How well do first-principles methods describe (H5O2)(BF4) (P21/c)?

Volume: calculated: r²SCAN+rVV10 8.72 Å³/atom | measured: 9.41 Å³/atom (diffraction)